Relaxed structures from a DFT study of interstitial Co in La2O3 (P-3m1)

They can include metastable forms and reference structures, such as a clean host or a free molecule. Learned potentials proposed many of the starting structures, and made any amorphous part.

A periodic cell (CoLa24O36, charge -1), relaxed in DD-RSH-CAM:
61
Lattice="7.8705 0 -6.1266 -3.9353 6.8161 -6.1266 3.9353 6.8161 6.1266" pbc="T T T"
O 1.952 5.723 -8.286
O 5.924 5.702 -8.263
O 3.97 9.128 -8.25
La 2.035 7.974 -7.651
La 3.916 4.587 -7.598
La 5.935 7.973 -7.646
O 0.059 6.895 -6.17
O 1.887 3.465 -6.117
O 5.719 3.56 -6.092
O 3.904 6.871 -6.14
O 7.829 6.877 -6.15
O 5.937 10.213 -6.069
O 7.89 13.012 -5.834
La 7.895 2.314 -4.589
La 4.01 2.368 -4.638
La -1.999 5.661 -4.557
La 1.92 5.717 -4.588
La 5.873 5.721 -4.624
La -0.003 9.149 -4.609
La 3.909 9.111 -4.618
La 7.79 9.141 -4.619
La 5.946 12.488 -4.576
O 5.937 1.165 -3.957
O 3.881 4.63 -3.958
O 7.842 4.576 -4.014
O 5.853 7.967 -3.956
O 3.95 11.352 -3.96
O 0.008 4.516 -3.895
O -1.95 7.979 -3.935
O 1.939 7.982 -3.95
O 7.889 11.31 -3.803
O 4.093 2.415 -2.235
O 9.775 5.649 -2.227
O 1.917 5.728 -2.155
O 5.895 5.712 -2.184
O 0.001 9.133 -2.187
O 3.895 9.102 -2.189
O 7.702 9.145 -2.164
O 2.058 12.504 -2.216
O 0.004 2.254 -2.119
La 2.254 1.148 -1.62
La 9.568 7.935 -1.62
La 0.023 11.425 -1.551
La -0.01 4.53 -1.492
La 3.911 4.625 -1.511
La 7.844 4.572 -1.532
La 1.932 7.999 -1.504
La 5.817 7.97 -1.503
La 3.952 11.349 -1.508
Co 0.011 0.861 -0.749
O 7.849 6.816 -0.081
O 5.939 3.462 0.042
O 2.132 3.583 0.012
O 3.926 6.882 -0.014
O 2.003 10.243 0
La 1.97 5.697 1.499
La 5.953 5.692 1.516
La 3.939 9.083 1.577
O 1.901 7.987 2.126
O 5.99 7.997 2.111
O 3.968 4.61 2.152

A periodic cell (CoLa24O36, charge -1), relaxed in DD-RSH-CAM with forces of up to 0.22 eV/Å left:
61
Lattice="7.8705 0 -6.1266 -3.9353 6.8161 -6.1266 3.9353 6.8161 6.1266" pbc="T T T"
O 1.935 5.73 -8.267
O 5.929 5.684 -8.262
O 3.983 9.154 -8.237
La 3.905 4.606 -7.576
La 5.925 7.949 -7.624
La 2.06 7.987 -7.623
O 0.036 6.928 -6.183
O 1.854 3.487 -6.128
O 5.702 3.618 -6.088
O 3.909 6.873 -6.147
O 7.83 6.857 -6.149
O 5.941 10.198 -6.076
O 7.879 12.8 -5.888
La 7.904 2.341 -4.581
La 4.059 2.37 -4.643
La -2.002 5.671 -4.559
La 1.918 5.704 -4.589
La 5.881 5.725 -4.614
La -0.025 9.118 -4.62
La 3.906 9.125 -4.624
La 7.776 9.163 -4.626
La 5.939 12.509 -4.567
O 3.878 4.633 -3.959
O 7.863 4.611 -3.991
O 1.94 7.978 -3.975
O 5.848 7.978 -3.957
O 3.935 11.377 -3.957
O 5.954 1.161 -3.874
O -0.005 4.503 -3.896
O -1.961 7.963 -3.867
O 7.884 11.32 -3.768
O 4.115 2.438 -2.234
O 1.905 5.718 -2.172
O 5.905 5.724 -2.171
O 9.824 5.688 -2.223
O 0.006 9.075 -2.201
O 3.883 9.114 -2.2
O 7.68 9.154 -2.16
O 2.009 12.549 -2.218
O 0.019 2.184 -2.117
La 2.32 1.184 -1.658
La 9.51 7.96 -1.647
La 0.023 11.322 -1.574
La -0.018 4.515 -1.496
La 3.913 4.64 -1.507
La 7.866 4.588 -1.527
La 1.934 7.98 -1.511
La 5.798 7.981 -1.502
La 3.935 11.363 -1.512
Co 0.015 0.777 -0.643
O 7.878 6.833 -0.095
O 5.965 3.486 0.045
O 2.144 3.642 -0.001
O 3.925 6.883 -0.022
O 1.993 10.227 -0.037
La 1.976 5.708 1.488
La 5.937 5.693 1.504
La 3.944 9.082 1.568
O 3.971 4.586 2.132
O 1.899 8.011 2.101
O 6.009 8.013 2.068

A periodic cell (CoLa24O36, charge -2, net moment 1 μB), relaxed in DD-RSH-CAM with forces of up to 0.13 eV/Å left:
61
Lattice="7.8705 0 -6.1266 -3.9353 6.8161 -6.1266 3.9353 6.8161 6.1266" pbc="T T T"
O 5.956 5.454 -8.392
O 3.96 9.019 -8.364
O 2.033 5.688 -8.292
La 5.762 7.634 -7.803
La 3.926 4.457 -7.64
La 1.962 7.957 -7.647
Co 6.571 9.87 -6.828
O 2.069 3.424 -6.178
O 4.023 6.721 -6.19
O 1.986 10.148 -6.215
O 5.928 3.389 -6.064
O 0.204 6.856 -6.075
O 5.19 10.626 -5.886
La -1.934 5.507 -4.671
La 4.005 2.313 -4.636
La 7.863 2.257 -4.639
La 2.015 5.721 -4.578
La 5.938 5.697 -4.614
La -0.006 9.041 -4.582
La 7.871 9.049 -4.594
La 3.941 9.142 -4.551
La 5.875 12.47 -4.586
O -1.981 7.811 -4.087
O 5.913 1.137 -3.971
O 7.876 4.507 -3.995
O 0.114 4.565 -3.963
O 3.973 4.569 -3.943
O 5.898 7.948 -3.86
O 1.958 7.984 -3.879
O 7.867 11.327 -3.892
O 3.877 11.378 -3.773
O 3.979 2.315 -2.183
O 0.002 2.361 -2.162
O 5.88 5.689 -2.185
O 9.761 5.671 -2.207
O 2.045 5.739 -2.148
O 7.906 9.025 -2.108
O -0.102 9.092 -2.141
O 3.941 9.067 -2.128
O 2.202 12.622 -2.076
La 0.143 11.751 -1.72
La 7.8 4.518 -1.559
La 9.917 7.926 -1.572
La 1.974 1.231 -1.545
La 0.102 4.568 -1.49
La 3.974 4.554 -1.484
La 5.905 7.939 -1.487
La 1.94 8.022 -1.484
La 4.034 11.342 -1.44
O 1.993 3.386 -0.042
O 0.094 6.589 -0.003
O 3.998 6.86 0.017
O 7.789 6.801 0.064
O 2.298 10.242 0.065
La 2.017 5.695 1.522
La 5.962 5.792 1.563
La 3.964 9.04 1.551
O 4.015 4.483 2.026
O 1.942 7.973 2.123
O 6.013 8.063 2.168
O 3.912 6.848 6.015

A periodic cell (CoLa24O36, charge -3), relaxed in DD-RSH-CAM:
61
Lattice="7.8705 0 -6.1266 -3.9353 6.8161 -6.1266 3.9353 6.8161 6.1266" pbc="T T T"
O 5.917 5.727 -8.37
O 3.98 9.079 -8.362
O 2.107 5.786 -8.267
La 1.914 7.99 -7.777
La 3.977 4.624 -7.577
La 5.907 7.946 -7.649
O 1.938 3.723 -6.177
O 4.176 6.879 -6.141
O 5.969 10.016 -6.126
O 7.735 13.327 -6.111
O 6.038 3.687 -6.045
O 0.034 6.498 -5.996
O 7.802 6.985 -6.044
O 2.298 10.194 -5.962
La 4.054 2.438 -4.981
La 0.133 9.072 -4.72
La 7.908 2.464 -4.592
La -2.017 5.571 -4.589
La 1.87 5.551 -4.56
La 3.979 9.03 -4.562
La 5.94 5.779 -4.529
La 7.862 9.06 -4.533
La 5.908 12.587 -4.526
O -1.952 7.954 -4.327
O 6.02 1.309 -4.084
O 4.04 4.645 -3.974
O 2.002 7.923 -3.989
O -0.145 4.405 -3.911
O 7.834 4.641 -3.827
O 4.078 11.255 -3.842
O 7.853 11.277 -3.8
O 5.943 7.987 -3.719
Co 2.942 1.685 -3.037
O -0.037 9.019 -2.323
O 9.873 5.544 -2.212
O 1.813 5.747 -2.197
O 1.857 12.365 -2.061
O -0.127 2.066 -1.957
O 5.828 5.687 -1.976
O 3.903 9.087 -2.039
O 7.853 9.05 -1.673
La 3.723 4.58 -1.575
La -0.015 4.421 -1.516
La 1.925 7.971 -1.477
La -0.04 11.224 -1.515
La 4.033 11.46 -1.478
La 7.833 4.519 -1.435
La 9.798 7.719 -1.449
O 3.883 2.294 -1.326
La 5.77 7.927 -1.317
La 1.851 0.944 -1.066
O 3.593 6.788 -0.082
O 8.13 6.467 0.003
O 1.705 3.708 0.083
O 1.718 10.121 0.097
O 5.945 7.901 1.377
La 2.003 5.665 1.523
La 6.112 5.615 1.663
La 3.98 9.017 1.739
O 4.011 4.499 2.065
O 1.914 7.924 2.321

A periodic cell (CoLa24O36, charge -3, net moment 2 μB), relaxed in DD-RSH-CAM:
61
Lattice="7.8705 0 -6.1266 -3.9353 6.8161 -6.1266 3.9353 6.8161 6.1266" pbc="T T T"
O 5.931 5.722 -8.355
O 2.077 5.845 -8.266
O 3.969 9.078 -8.318
La 1.901 8.025 -7.719
La 3.943 4.652 -7.608
La 5.901 7.944 -7.604
O 1.974 3.777 -6.229
O 6.027 3.626 -6.084
O 4.128 6.846 -6.143
O 7.809 6.954 -6.058
O 5.961 10.051 -6.11
O 7.743 13.381 -6.083
O -0.012 6.414 -5.938
O 2.414 10.333 -5.902
La 4.032 2.395 -5.159
La -1.98 5.539 -4.56
La 1.892 5.549 -4.574
La 0.13 9.095 -4.617
La 3.978 9.087 -4.557
La 7.868 9.062 -4.568
La 7.866 2.456 -4.542
La 5.91 5.732 -4.544
La 5.913 12.62 -4.519
O -1.965 7.953 -4.302
O 5.949 1.349 -4.04
O 4.035 4.55 -3.99
O 2.017 7.914 -3.981
O -0.114 4.344 -3.903
O 7.812 4.636 -3.816
O 5.945 7.968 -3.834
O 4.085 11.313 -3.806
O 7.838 11.282 -3.813
Co 2.949 1.684 -3.022
O 9.893 5.553 -2.226
O 1.813 5.692 -2.235
O -0.045 9.037 -2.206
O 3.882 9.091 -2.059
O 1.863 12.456 -2.052
O -0.051 2.025 -2.002
O 5.81 5.658 -2.018
O 7.863 9.053 -1.73
La 3.728 4.548 -1.553
La -0.015 4.386 -1.522
La 9.838 7.734 -1.499
La 1.922 7.918 -1.484
La -0.01 11.274 -1.498
La 4.006 11.457 -1.467
La 7.86 4.543 -1.425
La 5.769 7.91 -1.423
La 1.868 0.98 -0.883
O 3.967 2.34 -0.839
O 3.485 6.672 -0.139
O 8.216 6.503 -0.022
O 1.617 3.683 0.107
O 1.77 10.16 0.101
O 5.868 7.849 0.925
La 1.974 5.646 1.509
La 6.105 5.641 1.637
La 3.998 8.98 1.678
O 4.024 4.531 2.103
O 1.929 7.928 2.277

A periodic cell (CoLa24O36, charge +3, net moment 2 μB), relaxed in DD-RSH-CAM with forces of up to 0.11 eV/Å left:
61
Lattice="7.8705 0 -6.1266 -3.9353 6.8161 -6.1266 3.9353 6.8161 6.1266" pbc="T T T"
Co 3.918 6.824 -9.185
O 5.477 5.973 -8.347
O 3.957 8.63 -8.3
O 2.066 5.718 -8.169
La 3.881 4.457 -7.366
La 1.811 7.95 -7.397
La 6.064 8.04 -7.396
O 7.785 6.732 -6.208
O 1.997 10.145 -6.202
O 2.063 3.349 -6.051
O 5.888 3.417 -6.122
O -0.015 6.824 -6.122
O 5.887 10.231 -6.122
O 3.905 6.772 -5.821
La 7.894 2.375 -4.877
La -1.842 5.699 -4.846
La 5.71 12.423 -4.849
La 3.925 2.223 -4.549
La 2.022 5.688 -4.528
La 5.873 5.707 -4.526
La 3.906 9.022 -4.54
La -0.071 9.072 -4.523
La 7.89 9.246 -4.52
O -2.094 7.931 -4.076
O 3.905 11.347 -3.964
O 6.296 0.859 -3.898
O 3.956 4.49 -3.892
O 7.843 4.459 -3.907
O -0.046 4.609 -3.919
O 1.908 7.974 -3.905
O 5.971 7.997 -3.946
O 7.817 11.834 -3.945
O 3.95 2.225 -2.198
O -0.052 2.342 -2.226
O 9.739 5.652 -2.17
O -0.001 9.117 -2.154
O 7.867 9.19 -2.21
O 1.996 12.492 -2.213
O 1.97 5.695 -2.146
O 5.94 5.674 -2.103
O 3.948 9.099 -2.124
La 1.882 1.146 -1.589
La 7.819 4.403 -1.598
La -0.019 4.61 -1.567
La 9.837 7.942 -1.591
La -0.001 11.442 -1.578
La 3.976 11.394 -1.594
La 3.92 4.532 -1.494
La 1.989 7.957 -1.489
La 5.915 7.957 -1.5
O 1.84 3.485 -0.067
O 3.919 6.825 0.005
O 7.924 6.916 0.092
O 1.907 10.32 0.085
La 1.923 5.692 1.51
La 5.85 5.693 1.498
La 3.919 9.118 1.503
O 3.89 4.55 2.133
O 1.899 7.974 2.113
O 5.87 7.954 2.155
O 3.935 6.877 5.831

A periodic cell (CoLa24O36, charge +3, net moment 4 μB), relaxed in DD-RSH-CAM:
61
Lattice="7.8705 0 -6.1266 -3.9353 6.8161 -6.1266 3.9353 6.8161 6.1266" pbc="T T T"
Co 3.916 6.822 -9.184
O 5.371 5.999 -8.288
O 2.253 5.822 -8.157
O 3.941 8.716 -8.18
La 3.913 4.407 -7.289
La 1.843 8.007 -7.319
La 6.01 8.05 -7.285
O 7.794 6.71 -6.205
O 2.019 3.376 -6.079
O 5.888 3.416 -6.122
O -0.015 6.823 -6.122
O 5.886 10.231 -6.123
O 3.913 6.817 -5.717
La 7.862 2.424 -4.952
La 5.763 12.414 -4.964
La -1.875 5.642 -4.922
La 3.95 2.187 -4.524
La 2.009 5.705 -4.511
La 5.855 5.727 -4.506
La -0.154 9.045 -4.486
La 3.9 9.042 -4.52
La 7.897 9.298 -4.495
O -2.281 7.829 -4.086
O 7.831 11.748 -4.067
O 6.4 0.833 -3.959
O 3.979 11.39 -3.963
O 3.932 4.469 -3.907
O 7.836 4.466 -3.939
O -0.078 4.624 -3.923
O 1.867 8.004 -3.91
O 5.974 8.018 -3.939
O 3.982 2.209 -2.193
O -0.028 2.363 -2.211
O 9.736 5.631 -2.176
O -0.074 9.076 -2.154
O 7.874 9.183 -2.178
O 2.037 12.461 -2.208
O 1.96 5.704 -2.147
O 5.917 5.672 -2.116
O 3.945 9.12 -2.127
La 1.895 1.128 -1.606
La 7.811 4.351 -1.623
La -0.044 4.645 -1.591
La 9.856 7.923 -1.612
La 0.006 11.423 -1.598
La 4.059 11.42 -1.631
La 3.909 4.531 -1.489
La 5.921 7.947 -1.488
La 1.97 7.988 -1.479
O 5.918 3.391 -0.041
O 1.884 3.458 -0.039
O 3.92 6.824 0.005
O 7.914 6.939 0.086
O 1.921 10.259 0.05
La 1.918 5.702 1.498
La 5.87 5.661 1.489
La 3.93 9.118 1.498
O 3.894 4.53 2.137
O 1.922 7.977 2.125
O 5.879 7.945 2.156
O 3.927 6.833 5.727

A periodic cell (CoLa24O36, charge +3, net moment 4 μB), relaxed in DD-RSH-CAM with forces of up to 0.12 eV/Å left:
61
Lattice="7.8705 0 -6.1266 -3.9353 6.8161 -6.1266 3.9353 6.8161 6.1266" pbc="T T T"
Co 3.909 6.821 -9.183
O 5.326 6.005 -8.276
O 2.234 5.815 -8.21
O 3.921 8.762 -8.173
La 3.879 4.401 -7.297
La 1.844 7.993 -7.316
La 6.025 8.074 -7.339
O 7.778 6.732 -6.22
O 1.968 3.415 -6.101
O 5.889 3.416 -6.123
O -0.016 6.822 -6.122
O 5.883 10.229 -6.123
O 3.867 6.816 -5.734
La 7.897 2.43 -4.941
La -1.878 5.658 -4.918
La 5.747 12.389 -4.916
La 3.965 2.189 -4.541
La 2.003 5.699 -4.505
La 5.855 5.728 -4.522
La 3.891 9.021 -4.526
La -0.129 9.068 -4.5
La 7.887 9.273 -4.493
O 7.845 11.698 -4.08
O 6.439 0.827 -3.977
O -2.257 7.841 -4.033
O 3.951 11.359 -3.963
O 3.935 4.464 -3.92
O 7.845 4.488 -3.946
O -0.093 4.638 -3.89
O 1.869 7.988 -3.89
O 5.967 8.01 -3.937
O 3.998 2.195 -2.222
O -0.03 2.366 -2.199
O 9.745 5.638 -2.175
O -0.043 9.107 -2.153
O 7.867 9.162 -2.17
O 2.036 12.477 -2.231
O 1.954 5.684 -2.127
O 5.915 5.662 -2.117
O 3.945 9.101 -2.14
La 1.901 1.132 -1.611
La 7.822 4.374 -1.625
La -0.055 4.64 -1.572
La 9.856 7.922 -1.597
La 0.017 11.444 -1.59
La 4.034 11.398 -1.615
La 3.915 4.511 -1.49
La 5.904 7.938 -1.493
La 1.973 7.979 -1.477
O 1.931 3.422 -0.021
O 5.84 3.366 -0.01
O 3.921 6.825 0.005
O 2.003 10.286 0.019
O 7.927 6.917 0.101
La 1.938 5.711 1.504
La 5.868 5.671 1.487
La 3.925 9.14 1.499
O 3.894 4.549 2.15
O 1.924 7.987 2.126
O 5.889 7.967 2.137
O 3.977 6.834 5.746

A periodic cell (CoLa24O36, charge -3, net moment 2 μB), relaxed in DD-RSH-CAM:
61
Lattice="7.8705 0 -6.1266 -3.9353 6.8161 -6.1266 3.9353 6.8161 6.1266" pbc="T T T"
O 5.921 5.748 -8.398
O 3.984 9.076 -8.38
O 2.057 5.826 -8.328
La 1.961 8.031 -7.731
La 3.958 4.659 -7.616
La 5.903 7.952 -7.65
O 2.064 3.849 -6.217
O 4.079 6.876 -6.154
O 7.771 6.939 -6.096
O 5.938 10.04 -6.114
O 7.746 13.352 -6.127
O 5.963 3.791 -6.012
O 0.078 6.534 -5.95
O 2.277 10.071 -6.038
La 4.083 2.49 -5.044
La 0.1 9.003 -4.715
La 7.903 2.456 -4.602
La -1.972 5.551 -4.604
La 5.913 12.582 -4.563
La 1.9 5.593 -4.55
La 5.921 5.766 -4.501
La 3.958 9.066 -4.54
La 7.851 9.07 -4.549
O -1.982 7.931 -4.278
O 5.974 1.315 -4.059
O -0.089 4.384 -3.897
O 4.018 4.608 -3.881
O 2.012 7.93 -3.933
O 4.031 11.31 -3.852
O 7.811 4.628 -3.82
O 5.925 7.991 -3.764
O 7.855 11.293 -3.848
Co 2.903 1.665 -3.186
O -0.043 8.993 -2.303
O 9.859 5.469 -2.19
O 1.85 5.705 -2.184
O 3.926 9.095 -2.001
O 1.974 12.283 -1.955
O 5.834 5.686 -1.946
O -0.152 2.235 -1.823
O 7.884 9.068 -1.699
La -0.047 4.526 -1.469
La 3.76 4.587 -1.496
La 9.834 7.686 -1.478
La 1.932 7.956 -1.452
La -0.01 11.218 -1.535
La 4.083 11.425 -1.465
O 3.849 2.262 -1.378
La 7.838 4.505 -1.409
La 5.828 7.927 -1.335
La 1.779 0.923 -1.131
O 3.565 6.719 -0.059
O 8.185 6.487 -0.039
O 1.737 3.699 0.128
O 1.708 10.045 0.112
O 5.963 7.955 1.107
La 2.042 5.637 1.569
La 6.01 5.69 1.72
La 3.952 8.929 1.797
O 4.055 4.417 2.078
O 1.864 7.921 2.321

A periodic cell (CoLa24O36, charge -3), relaxed in DD-RSH-CAM with forces of up to 0.11 eV/Å left:
61
Lattice="7.8705 0 -6.1266 -3.9353 6.8161 -6.1266 3.9353 6.8161 6.1266" pbc="T T T"
O 5.914 5.747 -8.394
O 2.061 5.875 -8.308
O 3.929 9.054 -8.324
La 3.935 4.692 -7.668
La 1.829 8.059 -7.726
La 5.876 7.957 -7.605
O 2.101 3.837 -6.197
O 5.95 3.728 -6.058
O 4.097 6.816 -6.1
O 7.799 6.861 -6.062
O 5.907 10.067 -6.142
O 7.732 13.512 -6.104
O 0.055 6.494 -5.911
O 2.361 10.305 -5.94
La 4.038 2.516 -5.134
La 7.862 2.433 -4.555
La -1.949 5.551 -4.605
La 1.928 5.616 -4.568
La 0.084 8.993 -4.604
La 5.867 12.653 -4.553
La 5.903 5.729 -4.512
La 3.98 9.095 -4.546
La 7.894 9.077 -4.534
O -1.995 7.938 -4.211
O 5.88 1.402 -4.048
O -0.054 4.382 -3.909
O 4.001 4.508 -3.881
O 2.037 7.941 -3.92
O 4.043 11.315 -3.852
O 7.826 11.332 -3.897
O 7.805 4.616 -3.802
O 5.941 7.975 -3.848
Co 2.909 1.016 -3.343
O 9.902 5.543 -2.225
O 1.865 5.702 -2.204
O -0.033 8.993 -2.154
O 5.824 5.673 -2.003
O 3.926 9.103 -2.008
O -0.07 2.228 -1.94
O 1.924 12.315 -1.911
O 7.896 9.096 -1.849
La -0.043 4.524 -1.479
La 3.763 4.573 -1.482
La 9.871 7.743 -1.512
La -0.012 11.248 -1.479
La 4.032 11.488 -1.492
La 7.885 4.528 -1.424
La 1.955 7.939 -1.433
La 5.84 7.919 -1.424
La 1.823 1.077 -1.024
O 3.906 2.37 -0.821
O 8.254 6.544 -0.11
O 3.58 6.618 -0.07
O 1.599 3.684 0.114
O 1.729 10.08 0.14
O 5.985 7.889 0.891
La 1.975 5.627 1.537
La 5.958 5.54 1.562
La 4.044 8.938 1.748
O 3.992 4.429 2.135
O 1.955 7.923 2.27

A periodic cell (CoLa24O36, charge +2, net moment 1 μB), relaxed in DD-RSH-CAM:
61
Lattice="7.8705 0 -6.1266 -3.9353 6.8161 -6.1266 3.9353 6.8161 6.1266" pbc="T T T"
Co 3.919 6.824 -9.185
O 5.623 5.873 -8.308
O 3.945 8.729 -8.284
O 2.075 5.74 -8.21
La 1.828 7.979 -7.455
La 3.909 4.464 -7.421
La 6.032 8.019 -7.448
O 7.816 6.767 -6.188
O 1.986 10.164 -6.188
O 2.025 3.383 -6.102
O 5.887 3.417 -6.122
O -0.015 6.825 -6.122
O 5.887 10.232 -6.122
O 3.907 6.775 -5.854
La 7.865 2.37 -4.823
La -1.859 5.67 -4.789
La 5.742 12.446 -4.796
La 3.905 9.034 -4.551
La 3.971 2.21 -4.548
La 2.016 5.687 -4.548
La 5.866 5.719 -4.536
La -0.085 9.071 -4.537
La 7.888 9.245 -4.534
O -2.106 7.91 -4.035
O 3.915 11.351 -3.954
O 7.83 11.736 -3.961
O 6.151 0.96 -3.937
O 3.947 4.494 -3.901
O 7.832 4.483 -3.917
O -0.025 4.589 -3.934
O 1.91 7.972 -3.915
O 5.952 8.001 -3.938
O 3.93 2.244 -2.184
O -0.044 2.338 -2.216
O 9.758 5.648 -2.178
O 1.954 5.693 -2.151
O -0.01 9.114 -2.162
O 7.877 9.166 -2.201
O 1.993 12.493 -2.201
O 5.916 5.676 -2.119
O 3.94 9.098 -2.132
La 1.888 1.145 -1.57
La 7.821 4.403 -1.584
La -0.067 4.622 -1.57
La 9.842 7.93 -1.582
La -0.001 11.43 -1.566
La 3.989 11.394 -1.58
La 3.907 4.539 -1.493
La 1.977 7.961 -1.494
La 5.921 7.959 -1.496
O 1.879 3.451 -0.015
O 3.92 6.824 0.005
O 7.893 6.881 0.071
O 1.919 10.3 0.071
La 1.919 5.691 1.506
La 5.863 5.686 1.504
La 3.933 9.11 1.504
O 3.898 4.551 2.142
O 1.924 7.974 2.128
O 5.886 7.954 2.161
O 3.932 6.875 5.864

A periodic cell (CoLa24O36, charge +2, net moment 3 μB), relaxed in DD-RSH-CAM with forces of up to 0.14 eV/Å left:
61
Lattice="7.8705 0 -6.1266 -3.9353 6.8161 -6.1266 3.9353 6.8161 6.1266" pbc="T T T"
Co 3.919 6.824 -9.185
O 2.152 5.792 -8.258
O 5.671 5.825 -8.291
O 3.926 8.827 -8.266
La 3.932 4.429 -7.438
La 1.834 8.021 -7.447
La 6.005 8.012 -7.431
O 7.828 6.798 -6.174
O 2.023 3.398 -6.133
O 5.888 3.417 -6.122
O -0.016 6.823 -6.122
O 5.887 10.233 -6.123
O 3.928 6.799 -5.88
La 7.843 2.401 -4.807
La -1.866 5.627 -4.795
La 5.77 12.452 -4.812
La 3.905 9.049 -4.556
La 3.976 2.209 -4.544
La 2.014 5.692 -4.549
La 5.861 5.726 -4.541
La -0.111 9.061 -4.537
La 7.883 9.219 -4.541
O 6.102 1.008 -3.952
O -2.183 7.856 -3.986
O 7.848 11.638 -3.977
O 3.94 4.501 -3.913
O 7.834 4.517 -3.925
O -0.014 4.58 -3.945
O 1.9 7.982 -3.927
O 5.934 8.001 -3.936
O 3.942 11.365 -3.944
O -0.035 2.333 -2.204
O 3.919 2.253 -2.172
O 9.776 5.647 -2.181
O -0.039 9.1 -2.173
O 7.877 9.129 -2.191
O 2.005 12.483 -2.19
O 1.951 5.7 -2.149
O 5.9 5.681 -2.128
O 3.929 9.113 -2.139
La 1.891 1.14 -1.568
La 7.825 4.431 -1.575
La -0.072 4.626 -1.572
La 9.851 7.923 -1.576
La 0 11.415 -1.562
La 4.016 11.402 -1.58
La 3.907 4.55 -1.498
La 1.963 7.97 -1.495
La 5.906 7.956 -1.5
O 1.88 3.434 0.016
O 5.9 3.379 -0.045
O 3.919 6.824 0.004
O 7.883 6.852 0.057
O 1.938 10.271 0.054
La 1.934 5.691 1.508
La 5.876 5.682 1.504
La 3.93 9.099 1.506
O 3.912 4.535 2.147
O 1.937 7.967 2.138
O 5.888 7.952 2.158
O 3.912 6.848 5.889

A periodic cell (CoLa24O36, charge +4, net moment 3 μB), relaxed in DD-RSH-CAM with forces of up to 0.11 eV/Å left:
61
Lattice="7.8705 0 -6.1266 -3.9353 6.8161 -6.1266 3.9353 6.8161 6.1266" pbc="T T T"
Co 5.963 9.326 -8.59
O 4.233 9.055 -8.359
O 1.957 5.736 -8.337
O 5.866 5.662 -8.278
La 3.848 4.488 -7.677
La 2.023 7.986 -7.69
La 5.87 7.374 -6.815
O 5.983 9.946 -6.844
O 3.805 6.691 -6.139
O -3.769 6.855 -6.072
O 0.002 6.904 -6.068
O 2.117 10.096 -6.131
O 5.944 3.441 -6.016
La 7.816 2.332 -4.857
La 0.165 9.131 -4.849
La 3.944 2.299 -4.596
La 1.94 5.696 -4.618
La -1.963 5.754 -4.551
La 7.997 9.096 -4.585
La 5.948 12.642 -4.564
La 3.848 9.085 -4.531
La 5.924 5.458 -4.375
O 5.914 7.896 -4.297
O 4.052 11.351 -4.086
O -0.047 4.537 -4.019
O 7.842 11.358 -4.029
O 5.972 1.212 -3.942
O 3.9 4.526 -3.891
O 1.947 7.985 -3.898
O -1.916 8.286 -3.896
O 7.926 4.487 -3.81
O -0.172 9.153 -2.317
O 0.004 2.249 -2.169
O 1.952 5.7 -2.229
O 3.954 9.099 -2.195
O 7.859 9.055 -2.226
O 2.097 12.534 -2.247
O 3.991 2.284 -2.135
O 5.893 5.694 -2.08
O 9.912 5.672 -2.111
La 2.022 1.17 -1.566
La 0.049 4.515 -1.598
La 9.832 7.938 -1.568
La 3.844 4.579 -1.509
La 1.995 7.921 -1.497
La 5.886 7.996 -1.491
La 3.994 11.362 -1.535
La 0.188 11.505 -1.522
La 7.863 4.68 -1.407
O 1.953 3.472 -0.066
O 3.853 6.9 -0.09
O 1.867 10.222 -0.087
O 5.937 10.22 -0.099
O 0.098 6.684 -0.022
O 7.923 6.82 -0.035
La 2.003 5.657 1.538
La 5.978 5.718 1.501
La 3.949 9.073 1.511
O 4.026 4.568 2.113
O 5.927 7.973 2.12
O 1.983 7.939 2.171

A periodic cell (CoLa24O36, charge +5, net moment 2 μB), relaxed in DD-RSH-CAM with forces of up to 0.15 eV/Å left:
61
Lattice="7.8705 0 -6.1266 -3.9353 6.8161 -6.1266 3.9353 6.8161 6.1266" pbc="T T T"
O 4.364 9.027 -8.577
O 1.987 5.635 -8.306
O 5.887 5.93 -8.333
La 2.061 7.876 -7.768
La 3.965 4.595 -7.615
La 5.944 7.81 -6.985
O 0.241 6.812 -6.175
O 3.877 6.878 -6.204
O 6.008 3.603 -6.066
O 7.883 6.663 -6.073
O 2.185 10.141 -6.139
O 7.829 13.541 -6.091
O 2.007 3.404 -5.985
O 5.853 10.264 -5.976
La 7.606 2.122 -5.058
La 0.398 8.975 -5.048
O -1.895 8.442 -4.71
La 3.853 2.289 -4.575
La 1.984 5.646 -4.613
La 6.018 5.547 -4.483
La -1.996 5.891 -4.529
La 7.937 9.19 -4.5
La 5.886 12.424 -4.548
La 3.988 9.095 -4.439
O 5.964 7.871 -4.054
O 5.87 1.126 -3.996
O -0.112 4.584 -4.037
O 4.007 4.565 -3.948
O 3.884 11.355 -3.855
O 7.964 11.424 -3.904
O 8.429 3.994 -3.756
O 1.986 7.964 -3.836
Co -1.794 9.796 -3.339
O -0.536 9.099 -2.269
O 1.977 5.637 -2.175
O 6.059 5.612 -2.197
O 9.866 5.655 -2.155
O 0.001 2.264 -2.055
O 3.975 2.28 -2.065
O 7.88 9.11 -2.102
O 1.918 12.493 -2.145
O 3.986 9.045 -2.05
La -0.076 4.618 -1.637
La 3.996 4.602 -1.589
La 9.814 7.869 -1.601
La 1.996 1.127 -1.535
La 5.968 7.917 -1.484
La 1.982 7.951 -1.501
La 3.943 11.37 -1.46
La 0.041 11.398 -1.352
La 7.943 4.569 -1.264
O 1.934 3.716 -0.255
O 1.742 10.067 -0.155
O 7.78 6.687 0.011
O 3.891 6.726 0.065
La 2.035 5.82 1.437
La 3.969 9.119 1.539
La 5.888 5.664 1.6
O 3.648 4.225 2.123
O 5.89 7.928 2.211
O 1.997 7.997 2.195
